Benchmark for Cs2KVF6 (Fm-3m)

Lattice constant a. Calculations give 9.036 Å with DFT (r2SCAN). Measurements give 9.047 Å (diffraction).

Volume. Calculations give 18.01 Å³/atom with r2SCAN+rVV10, 18.44 Å³/atom with DFT (r2SCAN), 18.5 Å³/atom with r2SCAN+U, 18.16 Å³/atom with DFT (PBEsol), 19.47 Å³/atom with DFT (PBE) and 20.31 Å³/atom with MACE-MPA-0 (machine-learned potential). Experiment gives 18.51 Å³/atom (diffraction).

Density. Calculations give 4.23 g/cm³ with DFT (r2SCAN), 4.33 g/cm³ with r2SCAN+rVV10, 4.22 g/cm³ with r2SCAN+U and 4.01 g/cm³ with DFT (PBE). Measurements give 4.2 g/cm³ (elpasolite, powder).